Relaxed structures from a DFT study of interstitial N in LaAlO3 (R-3c)

They can include metastable forms and reference structures, such as a clean host or a free molecule. Learned potentials proposed many of the starting structures, and made any amorphous part.

A periodic cell (Al16La16NO48, charge -3), relaxed in r2SCAN with forces of up to 0.25 eV/Å left:
81
Lattice="-5.3688 3.0997 8.7405 -5.3688 -3.0997 -8.7405 0 -6.1993 8.7405" pbc="T T T"
La -5.22 -3.128 -5.545
Al -7.867 -1.628 -4.233
O -5.992 -1.886 -3.95
O -5.288 -4.632 -3.275
N -3.771 -2.364 -3.055
O -7.406 -2.789 -2.673
Al -5.479 -2.985 -2.326
La -5.303 -6.127 -1.076
La -2.704 -1.605 -1.132
O -5.529 -1.529 -1.096
O -6.513 -4.072 -0.957
La -8.064 -1.497 -1.014
O -3.985 -3.857 -0.91
Al -7.98 -4.645 0.019
Al -5.328 -0.001 0.013
O -6.612 -5.52 0.993
La -5.32 -3.116 1.033
O -9.342 -0.866 1.028
O -3.955 -0.847 1.027
O -5.137 -7.748 1.107
O -2.462 -3.111 1.13
O -3.905 -5.381 1.219
O -7.855 -3.114 1.157
O -6.632 -0.72 1.169
O -1.268 -0.682 1.202
Al -5.34 -6.189 2.191
Al -7.967 -1.554 2.213
Al -2.628 -1.54 2.201
O -6.88 -6.865 3.02
O -9.374 -2.357 3.226
O -4.003 -2.37 3.217
O -8.097 0.045 3.196
La -8 -4.687 3.3
O -5.465 -4.604 3.252
La -2.64 -4.649 3.285
O -1.324 -2.295 3.341
La -5.28 0.048 3.327
O -2.745 0.006 3.333
O -3.99 -6.855 3.355
O -6.691 -2.212 3.409
Al -10.694 -3.085 4.38
Al -5.343 -3.075 4.369
Al -8.013 1.543 4.405
O -6.6 0.683 5.323
O -9.314 -3.936 5.385
O -3.926 -3.949 5.366
O -4.176 0.993 5.442
O -7.83 -6.21 5.498
O -2.434 -6.157 5.463
La -5.225 -6.142 5.477
La -2.659 -1.673 5.465
O -5.159 -1.564 5.51
La -8.086 -1.425 5.501
O -6.598 -3.831 5.567
O -1.25 -3.806 5.568
Al -5.32 0.028 6.55
Al -2.608 -4.656 6.588
Al -7.993 -4.641 6.563
O -9.379 -5.492 7.573
O -4.007 -5.49 7.577
O -6.678 -0.834 7.574
O -8.134 -3.103 7.663
La -5.33 -3.082 7.651
O -2.829 -3.096 7.654
O -5.504 1.564 7.669
O -6.691 -5.302 7.783
O -1.322 -5.31 7.772
O -4.016 -0.674 7.777
Al -10.719 -6.182 8.739
Al -7.993 -1.549 8.76
O -6.605 -2.388 9.735
O -5.174 -4.646 9.849
La -5.322 0.02 9.841
La -8 -4.646 9.859
La -2.637 -4.63 9.877
O -3.94 -2.243 9.921
Al -5.311 -3.087 10.935
O -6.714 -3.898 11.925
O -5.471 -1.522 12.009
O -4.042 -3.763 12.099
La -5.298 -3.119 14.188

A periodic cell (Al16La16NO48, charge -1), relaxed in r2SCAN with forces of up to 0.21 eV/Å left:
81
Lattice="-5.3688 3.0997 8.7405 -5.3688 -3.0997 -8.7405 0 -6.1993 8.7405" pbc="T T T"
La -5.408 -3.101 -5.493
O -5.297 -4.524 -3.409
O -6.817 -2.312 -3.173
O -4.137 -1.997 -3.104
Al -5.388 -3.061 -2.18
O -3.969 -3.855 -1.17
La -5.355 -6.212 -1.08
O -6.642 -4.066 -1.143
La -8.076 -1.527 -1.103
La -2.704 -1.536 -1.077
O -5.494 -1.635 -0.942
Al -2.686 -4.656 0.003
Al -5.4 -0.004 0.002
O -8.071 -3.053 0.859
O -5.32 -7.691 1.024
La -5.341 -3.122 1.046
O -2.636 -3.029 0.988
O -4.112 -5.286 1.081
O -9.477 -0.857 1.132
O -6.821 -0.646 1.063
O -1.424 -0.636 1.082
O -6.781 -5.407 1.204
O -4.092 -0.765 1.178
Al -8.015 -1.707 2.094
Al -5.361 -6.182 2.215
Al -2.676 -1.559 2.175
O -6.584 -2.738 2.95
O -3.951 -6.837 3.221
O -9.305 -2.504 3.233
O -1.248 -2.321 3.163
La -5.265 0.05 3.243
O -6.651 -7.095 3.28
La -8.04 -4.673 3.281
La -2.691 -4.631 3.266
O -3.931 -2.46 3.272
O -2.724 -0.073 3.375
N -8.458 0.251 3.374
O -5.33 -4.784 3.466
O -7.42 -0.726 3.481
Al -5.381 -3.117 4.339
Al -8.046 -7.735 4.375
Al -2.714 -7.611 4.449
Al -10.727 -3.086 4.357
O -5.39 -1.457 5.276
O -8.042 -6.118 5.369
O -2.614 -6.024 5.364
O -4.129 0.924 5.435
La -5.39 -6.162 5.484
O -6.808 -3.721 5.461
O -1.415 -3.668 5.489
La -8.117 -1.531 5.518
La -2.707 -1.546 5.451
O -9.493 -3.85 5.578
O -4.11 -3.802 5.607
O -6.834 0.845 5.609
Al -5.404 -0.002 6.518
Al -8.066 -4.631 6.567
Al -2.688 -4.618 6.568
O -6.644 -5.405 7.547
O -3.975 -0.838 7.474
O -9.33 -5.554 7.647
O -3.963 -5.57 7.643
O -1.259 -5.421 7.559
La -5.393 -3.102 7.644
O -6.64 -0.924 7.638
O -8.104 -3.155 7.745
O -5.409 1.464 7.732
O -2.713 -3.201 7.791
Al -2.696 -1.569 8.709
Al -5.359 3.083 8.738
O -5.339 -4.581 9.74
La -2.68 -4.639 9.828
O -4.118 -2.185 9.822
La -5.366 -0.003 9.817
La -8.077 -4.676 9.928
O -6.796 -2.317 9.937
Al -5.375 -3.083 10.929
O -3.936 -3.887 11.9
O -6.598 -3.969 12.056
O -5.402 -1.619 12.137
La -5.377 -3.082 14.202

A periodic cell (Al16La16NO48, charge +1), relaxed in r2SCAN with forces of up to 0.33 eV/Å left:
81
Lattice="-5.3688 3.0997 8.7405 -5.3688 -3.0997 -8.7405 0 -6.1993 8.7405" pbc="T T T"
La -5.387 -3.082 -5.458
O -5.247 -4.575 -3.309
O -4.123 -2.157 -3.273
O -6.824 -2.372 -3.219
Al -5.426 -3.038 -2.206
La -2.515 -1.345 -1.272
La -5.386 -6.219 -1.077
O -6.59 -4.019 -1.066
O -3.803 -3.791 -1.103
O -5.543 -1.557 -1.078
La -8.059 -1.538 -1.106
Al -5.36 -9.283 0.01
N -3.731 -2.785 -0.004
Al -5.365 -0.028 0.006
O -2.6 -3.089 0.874
O -5.319 -7.679 1.004
O -8.093 -3.033 1.02
O -4.101 -5.274 1.084
O -6.808 -0.664 1.123
O -1.437 -0.617 1.092
O -6.827 -5.433 1.203
O -9.501 -0.773 1.19
O -4.113 -0.707 1.238
La -5.633 -3.146 1.268
Al -5.367 -6.202 2.182
Al -8.114 -1.523 2.207
Al -2.713 -1.472 2.21
O -1.292 -2.328 3.137
O -3.951 -6.941 3.196
O -3.956 -2.484 3.231
O -6.631 -7.119 3.28
La -8.109 -4.681 3.312
La -2.706 -4.666 3.287
O -9.355 -2.452 3.282
O -6.721 -2.286 3.287
La -5.369 0.016 3.275
O -5.465 -4.698 3.364
O -2.744 -0.059 3.397
O -8.159 -0.048 3.364
Al -2.695 -7.748 4.347
Al -5.366 -3.098 4.391
Al -0.005 -3.093 4.37
O -7.988 -6.135 5.38
O -2.604 -6.116 5.358
La -8.007 -1.549 5.427
O -5.268 -1.485 5.355
La -5.399 -6.19 5.476
O -9.469 -3.907 5.537
O -4.092 -3.888 5.523
O -6.777 -3.732 5.492
O -1.423 -3.69 5.452
La -2.695 -1.532 5.466
O -6.789 0.717 5.524
O -4.12 0.943 5.462
Al -2.676 -4.601 6.53
Al -8.052 -4.653 6.568
Al -5.35 -0.026 6.551
O -1.241 -5.368 7.544
O -3.908 -0.748 7.536
O -9.316 -5.584 7.645
O -3.954 -5.524 7.624
O -6.646 -5.388 7.593
La -5.329 -3.156 7.641
O -6.568 -1.022 7.644
O -8.151 -3.188 7.725
O -2.734 -3.154 7.727
O -5.421 1.473 7.742
Al -7.961 -1.725 8.745
Al -2.704 -1.562 8.726
O -5.335 -4.586 9.744
La -2.709 -4.644 9.843
O -4.129 -2.19 9.813
La -5.32 0.001 9.818
La -8.055 -4.692 9.85
O -6.797 -2.363 9.956
Al -5.378 -3.109 10.922
O -3.947 -3.851 11.929
O -6.629 -4.034 12.021
O -5.426 -1.62 12.11
Al -2.69 -4.648 13.109
La -5.332 -3.077 14.17

A periodic cell (Al16La16NO48, charge +3), relaxed in r2SCAN with forces of up to 0.31 eV/Å left:
81
Lattice="-5.3688 3.0997 8.7405 -5.3688 -3.0997 -8.7405 0 -6.1993 8.7405" pbc="T T T"
La -5.47 -3.091 -5.474
O -5.281 -4.537 -3.415
O -6.892 -2.355 -3.152
O -4.301 -1.991 -3.247
Al -5.402 -3.069 -2.189
O -3.912 -3.785 -1.214
La -5.398 -6.2 -1.09
O -6.597 -4.05 -1.108
La -8.045 -1.55 -1.105
O -5.514 -1.612 -0.96
La -2.748 -1.522 -1.022
Al -8.033 -4.633 -0.03
O -7.95 -3.022 0.95
O -5.345 -7.687 1.009
O -4.131 -5.265 1.035
O -2.563 -3.087 1.011
O -3.974 -0.83 1.03
La -5.373 -3.132 1.056
O -1.35 -0.69 1.062
O -6.806 -5.44 1.17
O -9.427 -0.761 1.219
O -6.761 -0.577 1.189
Al -8.01 -1.628 2.141
Al -2.571 -1.599 2.127
Al -5.377 -6.166 2.168
O -3.946 -6.887 3.106
La -4.957 -0.122 3.06
La -2.701 -4.538 3.237
O -9.295 -2.508 3.249
O -3.924 -2.388 3.228
O -1.222 -2.357 3.156
O -6.638 -2.308 3.184
O -6.626 -7.058 3.316
O -5.415 -4.662 3.33
La -8.019 -4.65 3.254
O -2.573 -0.065 3.31
O -8.176 -0.058 3.607
N -6.952 0.377 4.097
Al -5.375 -3.057 4.349
Al -8.06 -7.726 4.37
Al -3.071 -7.459 4.493
O -8.061 -6.137 5.39
O -2.584 -6.039 5.354
O -5.324 -1.492 5.379
O -4.205 0.907 5.364
La -5.523 -6.063 5.494
O -9.487 -3.89 5.545
O -6.788 -3.794 5.463
O -4.104 -3.847 5.513
O -1.404 -3.69 5.471
La -2.65 -1.559 5.477
O -7.054 0.641 5.478
La -8.116 -1.748 5.569
Al -2.696 -4.613 6.537
Al -8.09 -4.663 6.57
Al -5.3 -0.065 6.557
O -3.888 -0.724 7.526
O -9.348 -5.552 7.648
O -4.005 -5.539 7.584
O -6.687 -5.391 7.602
O -1.293 -5.395 7.574
La -5.338 -3.101 7.61
O -5.467 1.484 7.64
O -2.756 -3.154 7.73
O -8.131 -3.146 7.709
O -6.589 -0.942 7.659
Al -5.389 -6.183 8.717
Al -8.045 -1.553 8.736
La -8.078 -4.645 9.758
O -5.264 -4.59 9.759
La -2.604 -4.63 9.765
O -4.095 -2.114 9.788
La -5.337 0.045 9.788
O -6.821 -2.465 9.992
Al -5.239 -3.048 10.816
O -3.927 -3.872 11.868
O -5.482 -1.739 12.134
O -6.791 -4.492 12.259
Al -5.367 -0.007 13.092
La -5.335 -3.063 14.236
Al -5.368 -3.098 17.467

A periodic cell (Al16La16NO48, charge -2, atomic moments summing to 0.8 μB), relaxed in r2SCAN with forces of up to 0.17 eV/Å left:
81
Lattice="-5.3688 3.0997 8.7405 -5.3688 -3.0997 -8.7405 0 -6.1993 8.7405" pbc="T T T"
La -5.289 -3.156 -5.568
Al -8.053 -1.569 -4.311
O -5.432 -2.026 -3.733
O -5.2 -4.652 -3.24
N -3.613 -2.365 -2.994
O -7.336 -2.643 -2.936
Al -5.352 -3.063 -2.205
La -5.321 -6.147 -1.064
La -8.038 -1.54 -1.082
O -5.515 -1.543 -1.078
La -2.668 -1.547 -1.053
O -6.598 -4.039 -1.028
O -4.048 -3.834 -0.896
Al -8.008 -4.644 0.018
Al -5.334 -0.003 0.01
O -9.377 -0.902 1.016
O -3.996 -0.882 1.036
O -5.139 -7.758 1.118
O -6.685 -5.554 1.06
O -7.852 -3.114 1.138
La -5.337 -3.11 1.074
O -2.466 -3.11 1.133
O -6.673 -0.69 1.146
O -3.97 -5.352 1.205
O -1.323 -0.665 1.165
Al -5.33 -6.215 2.228
Al -7.998 -1.548 2.187
Al -2.656 -1.544 2.208
O -6.746 -7.046 3.183
O -9.361 -2.395 3.222
O -3.998 -2.414 3.218
O -8.144 0.042 3.186
O -3.922 -6.817 3.345
La -8.008 -4.667 3.299
O -5.504 -4.63 3.28
La -2.648 -4.646 3.293
O -1.308 -2.235 3.348
La -5.332 0.021 3.301
O -2.824 0.013 3.287
O -6.677 -2.203 3.373
Al -10.697 -3.08 4.39
Al -5.338 -3.077 4.376
O -6.613 0.639 5.314
O -9.338 -3.966 5.382
O -3.953 -3.948 5.389
O -4.221 1.019 5.42
O -7.838 -6.192 5.481
La -5.283 -6.104 5.499
O -2.407 -6.131 5.45
O -5.162 -1.564 5.502
La -2.659 -1.617 5.493
La -8.033 -1.488 5.472
O -6.642 -3.792 5.551
O -1.272 -3.76 5.571
Al -5.346 0.034 6.537
Al -8.013 -4.639 6.563
Al -2.62 -4.638 6.581
O -9.36 -5.503 7.59
O -3.987 -5.5 7.592
O -6.683 -0.845 7.594
O -6.669 -5.287 7.748
O -8.174 -3.09 7.653
La -5.343 -3.075 7.656
O -2.844 -3.091 7.667
O -3.991 -0.637 7.719
O -5.522 1.569 7.655
O -1.302 -5.287 7.758
Al -10.707 -6.187 8.732
Al -8.026 -1.546 8.762
O -5.156 -4.646 9.845
O -6.664 -2.424 9.754
La -5.333 0.008 9.834
La -8.009 -4.648 9.855
La -2.639 -4.639 9.878
O -4.008 -2.195 9.888
Al -5.322 -3.085 10.93
O -6.652 -3.946 11.944
O -5.504 -1.522 12.011
O -3.967 -3.718 12.06
Al -7.978 -4.64 13.124
La -5.33 -3.078 14.201

A periodic cell (Al16La16NO48, atomic moments summing to 0.8 μB), relaxed in r2SCAN with forces of up to 0.14 eV/Å left:
81
Lattice="-5.3688 3.0997 8.7405 -5.3688 -3.0997 -8.7405 0 -6.1993 8.7405" pbc="T T T"
La -5.496 -3.106 -5.506
O -5.264 -4.517 -3.435
O -6.807 -2.312 -3.186
O -4.123 -2.008 -3.14
Al -5.373 -3.075 -2.2
O -6.636 -4.066 -1.155
O -3.945 -3.873 -1.199
La -5.38 -6.212 -1.078
La -8.063 -1.542 -1.125
La -2.692 -1.533 -1.072
O -5.462 -1.648 -0.956
Al -2.684 -4.651 0.014
Al -10.72 -0.018 0.01
Al -5.394 -0.012 -0.003
O -8.066 -3.06 0.835
O -5.311 -7.686 1.025
La -5.346 -3.128 1.045
O -2.645 -3.026 0.983
O -4.114 -5.281 1.067
O -6.813 -0.654 1.066
O -1.422 -0.636 1.091
O -6.782 -5.402 1.199
O -9.459 -0.815 1.191
O -4.093 -0.765 1.174
Al -8.026 -1.747 2.062
Al -5.357 -6.178 2.207
Al -2.688 -1.563 2.171
O -6.598 -2.655 2.974
O -3.921 -6.805 3.204
O -9.304 -2.546 3.214
O -1.258 -2.331 3.164
O -6.656 -7.094 3.272
La -8.033 -4.685 3.277
La -2.69 -4.612 3.266
O -3.942 -2.452 3.268
La -5.254 0.031 3.253
O -5.359 -4.767 3.447
O -7.557 -0.635 3.424
O -2.723 -0.075 3.373
N -8.504 0.307 3.455
Al -5.383 -3.11 4.334
Al -8.058 -7.736 4.374
Al -10.719 -3.085 4.361
Al -2.691 -7.547 4.489
O -5.428 -1.446 5.265
O -8.043 -6.123 5.365
O -2.598 -5.991 5.37
O -4.122 0.914 5.445
La -5.393 -6.159 5.467
O -6.796 -3.735 5.475
O -1.4 -3.654 5.505
La -2.7 -1.548 5.457
O -9.475 -3.842 5.589
O -4.108 -3.789 5.6
La -8.068 -1.609 5.586
O -6.828 0.859 5.623
Al -5.399 0.001 6.528
Al -8.06 -4.654 6.567
Al -2.68 -4.607 6.573
O -6.643 -5.428 7.542
O -3.978 -0.861 7.468
O -3.966 -5.564 7.633
O -1.253 -5.428 7.565
O -6.639 -0.934 7.641
O -9.321 -5.56 7.656
La -5.366 -3.112 7.657
O -8.088 -3.173 7.76
O -2.72 -3.207 7.799
O -5.382 1.452 7.766
Al -2.694 -1.576 8.703
O -5.345 -4.581 9.729
La -2.69 -4.642 9.826
O -4.117 -2.189 9.835
La -5.374 -0.008 9.825
La -8.079 -4.641 9.858
O -6.801 -2.319 9.947
Al -5.382 -3.099 10.939
O -3.946 -3.898 11.903
O -6.618 -4.024 12.039
O -5.423 -1.641 12.159
La -5.36 -3.083 14.216

A periodic cell (Al16La16NO48, charge +2, atomic moments summing to 0.8 μB), relaxed in r2SCAN with forces of up to 0.33 eV/Å left:
81
Lattice="-5.3688 3.0997 8.7405 -5.3688 -3.0997 -8.7405 0 -6.1993 8.7405" pbc="T T T"
La -5.385 -3.077 -5.458
O -5.24 -4.569 -3.291
O -6.819 -2.355 -3.23
O -4.096 -2.175 -3.228
Al -5.456 -3.021 -2.222
La -2.513 -1.255 -1.304
La -5.4 -6.235 -1.083
O -6.585 -4.004 -1.065
O -5.525 -1.564 -1.068
La -8.061 -1.532 -1.104
O -3.801 -3.798 -1.008
Al -5.36 -9.292 0.014
N -3.684 -2.849 -0.016
Al -5.369 -0.024 0.006
O -2.673 -3.138 0.838
O -5.335 -7.692 1.013
O -8.083 -3.038 1.034
O -4.079 -5.302 1.082
O -6.809 -0.672 1.124
O -1.461 -0.649 1.064
O -6.805 -5.422 1.184
O -9.502 -0.781 1.19
O -4.113 -0.721 1.225
La -5.656 -3.106 1.266
Al -5.368 -6.198 2.182
Al -8.119 -1.521 2.212
Al -2.719 -1.442 2.232
O -1.3 -2.33 3.117
O -3.969 -6.953 3.218
O -3.96 -2.478 3.213
O -6.642 -7.101 3.278
La -8.1 -4.684 3.305
La -2.706 -4.67 3.303
O -9.357 -2.446 3.284
O -6.715 -2.288 3.275
La -5.371 0.032 3.279
O -5.454 -4.691 3.354
O -8.154 -0.047 3.365
O -2.739 -0.045 3.391
Al -2.696 -7.754 4.351
Al -5.362 -3.097 4.384
Al -0.007 -3.089 4.369
O -7.994 -6.14 5.384
O -2.604 -6.111 5.366
O -1.421 -3.688 5.447
La -8.005 -1.568 5.404
O -5.279 -1.485 5.357
La -5.402 -6.185 5.468
O -9.47 -3.909 5.533
O -4.089 -3.882 5.516
O -6.771 -3.745 5.482
La -2.704 -1.531 5.467
O -6.79 0.729 5.53
O -4.112 0.935 5.468
Al -2.676 -4.575 6.522
Al -8.052 -4.66 6.562
Al -5.359 -0.019 6.553
O -1.244 -5.362 7.541
O -9.323 -5.582 7.648
O -3.952 -5.502 7.625
O -6.643 -5.394 7.586
La -5.321 -3.155 7.636
O -6.602 -1.003 7.65
O -3.921 -0.743 7.551
O -8.151 -3.203 7.705
O -2.725 -3.143 7.721
O -5.435 1.482 7.733
Al -2.699 -1.559 8.726
Al -7.921 -1.806 8.752
O -5.334 -4.592 9.748
O -4.112 -2.202 9.817
La -5.301 -0.002 9.824
La -8.056 -4.709 9.856
La -2.713 -4.623 9.857
O -6.77 -2.357 9.968
Al -5.371 -3.113 10.928
O -3.956 -3.853 11.941
O -6.642 -4.024 12.022
O -5.419 -1.613 12.106
Al -2.691 -4.644 13.107
La -5.316 -3.078 14.154

A periodic cell (Al16La16NO48, charge +2, atomic moments summing to 0.8 μB), relaxed in r2SCAN with forces of up to 0.37 eV/Å left:
81
Lattice="-5.3688 3.0997 8.7405 -5.3688 -3.0997 -8.7405 0 -6.1993 8.7405" pbc="T T T"
La -5.35 -3.125 -5.436
Al -8.018 -1.562 -4.364
Al -2.688 -1.554 -4.368
O -6.702 -2.476 -3.375
O -5.183 -4.686 -3.244
O -4.009 -2.274 -3.236
Al -5.355 -3.103 -2.193
La -2.631 -1.593 -1.151
O -5.534 -1.49 -1.161
La -5.352 -6.263 -1.135
O -6.69 -3.965 -1.135
La -8.05 -1.576 -1.124
O -4.006 -3.784 -1.012
Al -8.048 -4.662 0.008
Al -10.72 -0.018 0.014
O -6.672 -5.586 1.004
La -5.343 -3.471 1.034
O -9.277 -0.87 1.011
O -4.22 -0.864 0.986
O -5.192 -7.816 1.134
O -7.825 -3.099 1.127
O -2.547 -3.1 1.103
O -6.477 -0.682 1.115
O -3.969 -5.436 1.158
O -1.402 -0.707 1.152
N -5.364 -1.203 1.681
Al -5.358 -6.286 2.206
Al -8.094 -1.628 2.276
Al -2.619 -1.622 2.28
O -6.711 -7.091 3.212
O -9.43 -2.42 3.214
O -8.147 -0.007 3.242
O -2.876 -0.018 3.25
La -8.037 -4.674 3.31
O -5.511 -4.69 3.254
La -2.657 -4.662 3.316
O -3.934 -2.487 3.272
O -4.027 -6.914 3.359
O -6.772 -2.264 3.427
O -1.297 -2.236 3.375
La -5.349 0.178 3.597
Al -10.719 -3.114 4.379
Al -5.347 -3.097 4.356
La -5.353 -6.198 5.404
O -9.358 -3.981 5.38
O -4.011 -3.988 5.4
O -7.858 -6.224 5.479
O -2.509 -6.207 5.457
O -6.658 -3.819 5.549
O -1.313 -3.809 5.535
La -8.038 -1.581 5.492
La -2.658 -1.588 5.481
O -5.183 -1.538 5.501
O -6.716 0.714 5.481
O -4.003 0.863 5.576
Al -8.031 -4.655 6.553
Al -2.667 -4.655 6.553
Al -5.343 -0.006 6.637
O -9.406 -5.501 7.572
O -3.97 -5.519 7.555
O -8.199 -3.087 7.623
La -5.351 -3.052 7.623
O -2.84 -3.096 7.643
O -6.691 -0.863 7.606
O -6.759 -5.312 7.742
O -1.331 -5.339 7.726
O -5.503 1.539 7.693
O -4.013 -0.685 7.762
Al -5.35 -6.042 8.512
Al -8.006 -1.564 8.735
La -8.059 -4.603 9.848
O -5.168 -4.643 9.787
La -2.649 -4.615 9.845
O -6.671 -2.406 9.764
O -3.972 -2.235 9.94
La -5.362 -0.034 9.853
Al -5.345 -3.105 10.922
O -6.707 -3.968 11.954
O -5.518 -1.562 12.027
O -4.033 -3.805 12.121
La -5.354 -3.05 14.241

A periodic cell (Al16La16NO48, charge +1), relaxed in r2SCAN with forces of up to 0.20 eV/Å left:
81
Lattice="-5.3688 3.0997 8.7405 -5.3688 -3.0997 -8.7405 0 -6.1993 8.7405" pbc="T T T"
La -5.393 -3.091 -5.441
O -5.316 -4.583 -3.352
O -4.128 -2.184 -3.354
O -6.801 -2.334 -3.187
Al -5.35 -3.07 -2.201
O -3.909 -3.766 -1.215
La -5.351 -6.173 -1.138
O -6.584 -3.974 -1.072
La -8.027 -1.518 -1.134
La -2.681 -1.525 -1.12
O -5.367 -1.589 -1.046
Al -2.717 -4.616 -0.083
Al -8.027 -4.611 -0.008
O -5.401 -7.687 1.013
O -4.105 -5.281 1.032
O -2.598 -3.086 1.035
O -8.002 -3.003 0.985
O -6.803 -0.614 1.017
O -1.457 -0.642 1.015
La -5.36 -3.076 1.061
O -6.796 -5.419 1.173
O -9.523 -0.803 1.187
O -4.136 -0.711 1.179
Al -5.375 -6.154 2.168
Al -8.033 -1.537 2.164
Al -2.67 -1.522 2.158
O -6.592 -2.256 3.14
O -3.918 -6.882 3.192
O -1.221 -2.251 3.17
O -6.58 -7.072 3.307
O -5.397 -4.658 3.296
La -7.999 -4.606 3.279
La -2.701 -4.63 3.304
O -9.265 -2.419 3.303
O -3.914 -2.416 3.252
O -8.074 -0.009 3.311
La -5.359 0.016 3.277
O -2.683 -0.022 3.333
Al -5.347 -3.068 4.287
Al -8.031 -7.713 4.357
Al -10.711 -3.077 4.354
O -5.295 -1.472 5.34
La -5.369 -6.191 5.427
O -2.632 -6.153 5.413
O -8.015 -6.115 5.37
O -4.037 -3.911 5.425
O -6.765 -3.71 5.392
O -1.409 -3.731 5.413
La -2.618 -1.494 5.408
O -4.125 0.94 5.397
O -9.472 -3.907 5.517
La -8.051 -1.54 5.453
O -6.824 0.72 5.571
Al -2.64 -4.645 6.53
Al -5.354 0.037 6.532
Al -8.017 -4.611 6.557
La -5.162 -2.988 7.372
O -6.576 -5.438 7.457
O -1.231 -5.377 7.531
O -3.891 -0.721 7.501
O -8.201 -3.064 7.62
O -9.297 -5.54 7.673
O -3.923 -5.487 7.675
O -2.683 -3.117 7.677
O -6.573 -0.908 7.692
O -5.39 1.512 7.692
Al -5.379 -6.217 8.663
Al -0.026 -6.207 8.706
N -6.43 -3.684 9.156
La -2.628 -4.609 9.796
O -5.357 -4.466 9.804
O -4.111 -2.145 9.805
La -5.339 0.037 9.806
La -8.307 -4.766 9.916
O -6.745 -2.48 9.968
Al -5.244 -3.019 11.07
O -3.858 -3.828 11.887
O -6.53 -3.968 12.121
O -5.402 -1.538 12.068
Al -8.024 -4.627 13.117
La -5.337 -3.064 14.228

A periodic cell (Al16La16NO48, charge +1), relaxed in r2SCAN with forces of up to 0.17 eV/Å left:
81
Lattice="-5.3688 3.0997 8.7405 -5.3688 -3.0997 -8.7405 0 -6.1993 8.7405" pbc="T T T"
La -5.401 -3.169 -5.602
Al -5.362 -6.19 -4.344
Al -8.03 -1.562 -4.341
O -4.637 -2.419 -3.417
O -5.324 -4.647 -3.263
O -6.983 -2.482 -3.057
N -3.547 -1.831 -3.129
Al -5.534 -3.198 -2.027
O -3.918 -3.764 -1.195
La -5.351 -6.239 -1.07
La -8.069 -1.526 -1.054
O -5.507 -1.624 -1.01
O -6.608 -4.114 -0.947
La -2.588 -1.527 -0.92
Al -8.055 -4.666 0.045
Al -2.69 -4.632 -0.007
Al -5.346 -0.01 -0.011
O -4.152 -5.259 1.038
O -5.258 -7.73 1.081
O -7.94 -3.062 1.088
La -5.372 -3.096 1.138
O -2.6 -3.067 1.073
O -9.456 -0.852 1.139
O -4.079 -0.84 1.149
O -1.388 -0.65 1.112
O -6.773 -0.602 1.112
O -6.845 -5.558 1.242
Al -5.335 -6.205 2.217
Al -2.678 -1.553 2.217
Al -8.03 -1.523 2.21
O -3.817 -6.833 3.167
O -1.249 -2.278 3.22
O -5.445 -4.665 3.334
La -8.052 -4.632 3.283
La -2.661 -4.594 3.262
O -9.307 -2.425 3.317
O -3.938 -2.432 3.308
O -6.614 -2.228 3.256
O -8.156 0.003 3.334
La -5.304 -0.025 3.271
O -2.738 -0.036 3.335
O -6.507 -7.156 3.411
Al -5.355 -3.077 4.382
O -2.421 -6.027 5.296
O -7.953 -6.159 5.436
O -4.178 0.943 5.4
La -5.44 -6.048 5.483
O -9.456 -3.93 5.527
O -4.107 -3.939 5.529
O -6.775 -3.753 5.458
O -1.406 -3.69 5.498
La -8.026 -1.578 5.473
La -2.703 -1.568 5.486
O -5.274 -1.524 5.452
O -6.758 0.698 5.489
Al -8.052 -4.631 6.568
Al -2.66 -4.647 6.561
Al -5.349 0.013 6.565
O -3.925 -5.627 7.592
O -1.243 -5.353 7.624
O -6.614 -5.34 7.596
O -3.902 -0.677 7.593
O -9.298 -5.525 7.674
O -2.808 -3.161 7.739
O -8.12 -3.109 7.686
La -5.353 -3.071 7.669
O -6.602 -0.879 7.686
O -5.426 1.535 7.698
Al -10.706 -6.187 8.739
O -5.197 -4.589 9.729
La -8.021 -4.633 9.804
La -2.673 -4.642 9.844
O -4.129 -2.137 9.822
La -5.346 -0.013 9.843
O -6.804 -2.391 9.903
Al -5.314 -3.084 10.906
O -3.835 -3.772 11.919
O -6.468 -4.046 11.959
O -5.436 -1.583 12.089
Al -7.848 -4.541 12.93
La -5.318 -3.067 14.219
